Calculated properties

| Crystal | Symmetry | Case | Functional | Remark | Top optical phonon [cm⁻¹] | experiment |
|---|---|---|---|---|---|---|
| HfS$_{2}$ | - | ultrathin sheet, +1.5% in-plane biaxial strain | MS2 | without LO-TO splitting | 321 | - |
| trigonal HfSiC$_{2}$ | P3m1, no. 156 | - | DFT-PBE | without LO-TO splitting | 803 | - |
| TaCrN2 | Pmm2 | - | PET-OMat-S (machine-learned potential) | without LO-TO splitting | 651 | - |
| hexagonal MgZn | P$\bar{6}$m2, no. 187 | (0001) plane strained biaxially by +1.5% | DFT-PBEsol | without LO-TO splitting | 299 | - |
| monoclinic BiSbTe$_{3}$ | Cm, no. 8 | - | PET-OMat-S+D3(BJ) (machine-learned potential) | without LO-TO splitting | 155 | BiSbTe3 (alloy, R-3m): highest zone-centre phonon 155.5 cm⁻¹ (Raman) |
| GeS | - | ultrathin sheet, -1% in-plane biaxial strain | DFT-PBE | without LO-TO splitting | 332 | - |
| ScGaN2 | P4/mmm | - | DFT-PBEsol | without LO-TO splitting | 554 | - |
| orthorhombic BPS$_{4}$ | I222, no. 23 | +3.6% biaxial (001) strain at constant perpendicular cell length | r2SCAN+D3(BJ) | without LO-TO splitting | 707 | - |
| monoclinic InSe | - | (010) plane strained biaxially by +2.25% | PET-OMAD-S+D3(BJ) (machine-learned potential) | without LO-TO splitting | 206 | unstrained InSe (γ (3R), R3m): highest zone-centre phonon 225 cm⁻¹ (single crystal, A1 nonpolar mode, Raman scattering) |
| K4PtNiH4 | P4/mmm, tetragonal | -3% uniaxial strain along [110] | DFT-PBEsol | without LO-TO splitting | 1980 | - |
| cubic AgW | Pm$\bar{3}$m, no. 221 | - | DFT-PBE | without LO-TO splitting | 153 | - |
| trigonal Ti$_{2}$Si$_{3}$C$_{5}$ | P3m1, no. 156 | - | SevenNet-0 (machine-learned potential) | without LO-TO splitting | 841 | - |
| rhombohedral ScInGa$_{2}$O$_{6}$ | R3, no. 146 | - | DFT-PBEsol | without LO-TO splitting | 634 | - |
| orthorhombic EuZnSi | Immm, no. 71 | - | MACE-MPA-0 (machine-learned potential) | without LO-TO splitting | 352 | - |
| rhombohedral NaNO$_{3}$ | R3m, no. 160 | - | DFT-PBE | without LO-TO splitting | 1349 | NaNO3 (R-3c): highest zone-centre phonon 1384 cm⁻¹ (powder, film, micro-Raman) |
| HfZrC2 | R-3m | - | DFT-PBEsol | without LO-TO splitting | 680 | - |